1. wurtzite gallium(III) arsenide: PBE a 4.064 Å, c-axis lattice parameter 6.699 Å; vs observed: a = 3.989, c = 6.564 Å (powder)
2. TaWGe$_{2}$Si$_{2}$ (Amm2), (010) face, 9.3 Å thick: LDA (remark: doubtful: it includes the strain energy of another functional's geometry) specific surface energy 2.31 J/m^2